DFT results

[HSE06] SrNaSb (F4̄3m, #216), on the lattice of NaSrAs: calculated energy gap = 2.26 eV
[LC-ωPBE] Ti2N2S (I4/mmm): calculated energy gap = 6.04 eV
[r2SCAN] Zn₃PbS₃Te (P3m1, #156): calculated energy gap = 0.48 eV
[HSE06] WAu5 (Cmmm): calculated energy gap = 0.00 eV
[QSGW] trigonal Se (P3₁21, #152), +1.12% shear strain between [0001] and [1-100]: calculated energy gap = 1.91 eV; vs expt.: unstrained Se (P3121): band gap 1.8 eV (298 K)
[GAM] V (Im3̄m, #229), started as R-3m: calculated energy gap = 0.00 eV; vs expt.: band gap 0 eV (a metal, no gap)
[DD-PBE0+SOC] Mg₂SiO₄ (Cmc2₁, #36): calculated energy gap = 8.30 eV; vs expt.: Mg2SiO4 (forsterite, Pnma): optical gap 7.5 eV (single crystal, onset of absorption, possibly excitonic, band gap may be higher, optical transmission)
[HSE06] Al₃CoRh₂ (P4/mmm, #123): calculated energy gap = 0.00 eV
[HISS] Fe₂NaIO₆ (R3, #146): calculated energy gap = 4.12 eV
[AM05] Nb₂SiP (P4mm, #99): calculated energy gap = 0.00 eV
[mTASK] LuLaS₃ (Cmcm, #63): calculated energy gap = 2.00 eV
[HSE12] CdAu2Sn (Pm): calculated energy gap = 0.00 eV
[SG4] AlSCl (P3m1, #156): calculated energy gap = 3.55 eV
[r2SCAN] InCu₂Ba₂ (Immm, #71): calculated energy gap = 0.00 eV
[LAK] WN (Pm3̄m, #221), -1% biaxial strain in the (001) plane: calculated energy gap = 0.00 eV
[PBEsol+D3] Na₄SeS (P4/mmm, #123), 1 + 1 superlattice: calculated energy gap = 2.07 eV
[LDA] Ti₄HfS₃Se₇ (P3m1, #156), on the lattice of HfSn4S3Se7: calculated energy gap = 0.00 eV
[HSE06] Zr₂CSi (P6₃/mmc, #194): calculated energy gap = 0.00 eV
[r2SCAN+rVV10] alpha-InCuSe₂: calculated energy gap = 0.00 eV; vs expt.: band gap 1.0 eV (chalcopyrite, direct)
[HLE17] MgTlO6I (P312): calculated energy gap = 0.84 eV
[HSE06] Mo₂ZrN₃ (P4/nmm, #129): calculated energy gap = 0.00 eV
[GW (G₀W₀@r2SCAN)] Pb₆S₂TeSe₃ (Amm2, #38): calculated energy gap = 0.79 eV
[SCAN] SnCa₆S₈ (Fm3̄m, #225): calculated energy gap = 1.51 eV
[WC] Co₂CaSi₂ (I4/mmm, #139), +2.4% biaxial strain in the (001) plane: calculated energy gap = 0.00 eV
[B3PW91] PdKCsCl₄ (Pmmm, #47), +1.5% biaxial strain in the (001) plane: calculated energy gap = 3.55 eV
[DD-RSH-CAM] wolframite-type TaGaO₄: calculated energy gap = 6.40 eV; vs expt.: band gap 4.61 eV (powder, diffuse reflectance)
[LDA] ZnCoV₄ (P4/mmm, #123): calculated energy gap = 0.00 eV
[HSEsol] Ga2AlN2P (P3m1), -2% biaxial strain in the (11-20) plane: calculated energy gap = 0.00 eV
[HSE06+D3(BJ)] Ti₄S₅Te₃ (P3m1, #156), +1.2% uniaxial strain along [11-20]: calculated energy gap = 0.00 eV
[HISS] TiHfO₄ (C2/m, #12): calculated energy gap = 5.13 eV; vs expt.: TiHfO4 (orthorhombic, Pbcn): optical gap 3.42 eV (film, annealed, indirect allowed transition, XPS Hf:Ti 0.38:0.62, optical absorption)
[SCAN+rVV10] RbPSe₃ (Immm, #71), on the lattice of RbPS3: calculated energy gap = 0.79 eV
[HSE03] NiLa₂Te (R3̄m, #166): calculated energy gap = 0.00 eV